Simulation summary

We ran r²SCAN on Li2PbO3 (C2/c, #15) and found that its static dielectric constant is 27.6.
When AgCoO2 (P63/mmc, #194) is calculated with r²SCAN+U, the static dielectric constant is 10.7.
We ran r²SCAN on Zn2Pt3O8 (C2/m, #12) and found that its static dielectric constant is 11.1.
We ran r²SCAN and r²SCAN+rVV10 on Ba2ScAlSe5 (Cmc21, #36) and found that its static dielectric constant is 12.9.
When K2CuTaSe4 (Fddd, #70) is calculated with r²SCAN and r²SCAN+rVV10, the static dielectric constant is 7.7.
We ran r²SCAN and HSE06 on Mg2Cr3VS8 (R-3m) and found that its static dielectric constant is 10.4.
When La2FeAlO6 (R-3, #148) is calculated with r²SCAN+U and HSE06, the static dielectric constant is 31.2.
We ran r²SCAN+U and HSE06 on Mn3Cr3O8 (C2/m, #12) and found that its static dielectric constant is 9.9.
We ran r²SCAN on AgAlGeO4 (I-4, #82) and found that its static dielectric constant is 6.7.
We ran r²SCAN on SrTi2O5 (Cmcm) and found that its static dielectric constant is 65.8.
When ZnTa2O6 (Pbcn) is measured, the static permittivity is 38 (ceramic, at microwave frequency). We ran r²SCAN on ZnTa2O6 (P42/mnm) and found that its static dielectric constant is 39.3.
When BiMgO2F (P4mm, #99) is calculated with r²SCAN, the static dielectric constant is 20.4.
We ran r²SCAN+U and HSE06 on NaBaCe2(CO3)4F (P63/mmc) and found that its static dielectric constant is 15.8.
We ran r²SCAN and r²SCAN+rVV10 on Ag3InAl2Se6 (I-4, #82) and found that its static dielectric constant is 9.2.
We ran r²SCAN+U and HSE06 on CuCrF5 (C2/c) and found that its static dielectric constant is 7.3.
When PbBi4Te7 (P-3m1, #164) is calculated with r²SCAN and r²SCAN+rVV10, the static dielectric constant is 82.4.
In the lab, NiAl2O4 (alloy, Fd-3m) shows a static permittivity of 8.04 (microwave measurement). When NiAl2O4 (P4122, #91) is calculated with r²SCAN+U and HSE06, the static dielectric constant is 8.2.
We ran r²SCAN and HSE06 on Ba2LaCu2TaO8 (P4/mmm, #123) and found that its static dielectric constant is 37.5.
When Ag3VS4 (Pmn21, #31) is calculated with r²SCAN, the static dielectric constant is 13.5.
When Tl2HfSe3 (P21/m, #11) is calculated with r²SCAN and r²SCAN+rVV10, the static dielectric constant is 25.8.
When Ce2N2Se (P-3m1, #164) is calculated with r²SCAN, the static dielectric constant is 33.0.
We ran r²SCAN and r²SCAN+rVV10 on Au2(SeO3)2(SeO4) (Cmc21, #36) and found that its static dielectric constant is 6.9.
We ran r²SCAN on Sr3MoN4 (C2/c, #15) and found that its static dielectric constant is 12.8.
When Li2B2O4(OH)4 (P21/c, #14) is calculated with r²SCAN and r²SCAN+rVV10, the static dielectric constant is 4.4.
We ran r²SCAN on RbBS3 (P21/c) and found that its static dielectric constant is 7.0.
When ZnV3O8 (Iba2, #45) is calculated with r²SCAN+U and HSE06, the static dielectric constant is 12.4.
When RbLuS2 (R-3m, #166) is calculated with r²SCAN and r²SCAN+rVV10, the static dielectric constant is 10.7.
We ran r²SCAN on AgPS3 (C2/m) and found that its static dielectric constant is 8.4.
We ran r²SCAN+rVV10 and PBEsol+U on BiMnSe2Br (Pnma) and found that its static dielectric constant is 26.5.
We ran r²SCAN on SnO(SO4) (C2/c, #15) and found that its static dielectric constant is 7.9.
We ran r²SCAN on Y2AlF9 (P-3m1, #164) and found that its static dielectric constant is 5.9.
We ran r²SCAN on ScGaO3 (C2/c) and found that its static dielectric constant is 12.6.